Computed values

Pr3OsSi (space group Fmmm)
functional: r²SCAN
ΔH_f: -0.3 eV per atom

Cu2TiTe3 (space group C2/m)
functional: r2SCAN+rVV10
ΔH_f: -0.5 eV per atom

ScTiCo₂ (space group Fm3̄m, no. 225)
functional: r²SCAN
ΔH_f: -0.3 eV per atom

Ba₃WN₃ (space group P6₃/m, no. 176)
functional: r²SCAN
ΔH_f: -0.9 eV per atom

Sc₂Mn₃Al (space group C2, no. 5)
functional: r²SCAN
ΔH_f: -0.3 eV per atom

Ni₃Ir₁₃ (space group Amm2, no. 38)
functional: r²SCAN
ΔH_f: 0.1 eV per atom

Ba₃NiO₄ (space group Pnnm, no. 58)
functional: HSE06
ΔH_f: -2.1 eV per atom

As₂Te₅ (space group Fdd2, no. 43)
functional: r2SCAN+rVV10
ΔH_f: 0.1 eV per atom

Ti₄PdCu (space group Cmmm, no. 65)
functional: r²SCAN
ΔH_f: -0.3 eV per atom

V4AlSn (space group Cmmm)
functional: r²SCAN
ΔH_f: -0.2 eV per atom

HgCdO₂ (space group C2/m, no. 12)
functional: r2SCAN+rVV10
ΔH_f: -0.9 eV per atom

L21 Co₂MnAl
functional: r²SCAN
ΔH_f: -0.4 eV per atom
experimental value: Co2MnAl (alloy, Pm-3m): formation enthalpy = -0.2861 eV/atom (298 K, high-temperature direct synthesis calorimetry)

ScCo₂Sn (space group Fm3̄m, no. 225)
functional: r²SCAN
ΔH_f: -0.4 eV per atom

BaGa₂SiS₆ (space group P1, no. 1)
functional: HSE06
ΔH_f: -1.2 eV per atom

Zr₂Fe₃Al (space group P6₃/mmc, no. 194)
functional: r²SCAN
ΔH_f: -0.3 eV per atom

TlPbSe2 (space group Pmmn)
functional: rev-vdW-DF2
ΔH_f: -0.4 eV per atom

Sc₄P₃Te (space group P6₃/mmc, no. 194)
functional: r²SCAN
ΔH_f: -1.7 eV per atom

Ti3SnC (space group Pm-3m)
functional: r²SCAN
ΔH_f: -0.6 eV per atom

Mg₂BN₂Br (space group C2/c, no. 15)
functional: r²SCAN
ΔH_f: -1.3 eV per atom

LaNbSi (space group P4/nmm, no. 129)
functional: PBEsol
ΔH_f: -0.6 eV per atom

V₅P₂N (space group Pbam, no. 55)
functional: LDA
ΔH_f: -1.1 eV per atom

Zr₃Fe₄Ge₄ (space group Immm, no. 71)
functional: r²SCAN
ΔH_f: -0.5 eV per atom

Zr₅H₈ (space group I4/m, no. 87)
functional: PBEsol
ΔH_f: -0.6 eV per atom

RbCuO (space group I4/mmm, no. 139)
functional: r²SCAN
ΔH_f: -1.1 eV per atom